[PET-MAD-S 1.6 (machine-learned potential)] GeSn in I4̄m2, No. 119, under uniaxial strain of +1% in the [110] direction: atomic volume = 23.5 Å3/atom
[vdW-DF] Zr2N2O in I4/mmm: atomic volume = 18.5 Å3/atom
[PBEsol] BrCs₂I in P4/mmm, No. 123: atomic volume = 51.7 Å3/atom
[PBEsol] CN₃Zr₄ in R3̄m, No. 166: atomic volume = 12.0 Å3/atom
[PBE+D3] Mg₅Se₆Zn in P4/mmm, No. 123: atomic volume = 20.4 Å3/atom
[PBE] BST 50/50 in Imm2, No. 44, +2.4% (010) biaxial strain: atomic volume = 13.3 Å3/atom
[TPSS] AlGaIn₂N₄ in Pm, No. 6: atomic volume = 13.4 Å3/atom
[PET-OMAD-S (machine-learned potential)] Hg₈S₇Se in P3m1, No. 156: atomic volume = 25.7 Å3/atom
[PBEsol] In₃N₄Sc in Pm3̄m, No. 221, -3% (001) biaxial strain: atomic volume = 11.9 Å3/atom
[PBE] copper silver sulfide in Cmcm, No. 63: atomic volume = 19.3 Å3/atom [measured: volume 18.00 Å³/atom (diffraction)]
[PBEsol] MoN in P63/mmc, -1% biaxial strain in the (0001) plane: atomic volume = 9.6 Å3/atom [measured: unstrained MoN (P63mc): volume 10.01 Å³/atom (diffraction)]
[PBE] Al₁₀Ho₃Ni in Pmmm, No. 47: atomic volume = 19.6 Å3/atom
[SevenNet-l3i5 (machine-learned potential)] anti-Ruddlesden-Popper Sr4Sb2O in I4/mmm: atomic volume = 31.1 Å3/atom
[MACE-MPA-0 (machine-learned potential)] Mg5CdO6 in C2/m: atomic volume = 10.4 Å3/atom
[r2SCAN] Ag₂HfO₄Pb in P3̄m1, No. 164: atomic volume = 16.2 Å3/atom
[SevenNet-0 (machine-learned potential)] C₂HfSi in P3m1, No. 156: atomic volume = 13.0 Å3/atom
[PBEsol] Pb₃Pd₈Si in P6̄m2, No. 187: atomic volume = 16.8 Å3/atom
[PET-OMat-S+D3(BJ) (machine-learned potential)] Na₂O₆Pt in R3̄, No. 148, at 6 GPa: atomic volume = 10.6 Å3/atom
[SevenNet-l3i5+D3(BJ) (machine-learned potential)] Al₃AsP₂ in P3m1, No. 156, under uniaxial strain of -1% in the [0001] direction: atomic volume = 20.9 Å3/atom
[MACE-MPA-0 (machine-learned potential)] Ba2CaReO6 in Fm-3m, at 3 GPa: atomic volume = 14.9 Å3/atom [measured: Ba2CaReO6 (Fm-3m) at ambient pressure: volume 14.66 Å³/atom (diffraction)]
[SevenNet-0 (machine-learned potential)] wurtzite ZnS in P63mc, -1% biaxial strain in the (0001) plane: atomic volume = 20.0 Å3/atom [measured: unstrained ZnS (P63mc): volume 19.81 Å³/atom (diffraction)]
[PBEsol] Sb2S3 in Immm: atomic volume = 22.0 Å3/atom [measured: Sb2S3 (Pnma): volume 24.30 Å³/atom (diffraction)]
[LDA] SC16 gallium monoarsenide in Pa3̄, No. 205: atomic volume = 20.4 Å3/atom [measured: GaAs (F-43m): volume 22.59 Å³/atom (diffraction)]
[LDA] NbTiSi4 in C2/m, +0.75% biaxial strain in the (001) plane: atomic volume = 14.2 Å3/atom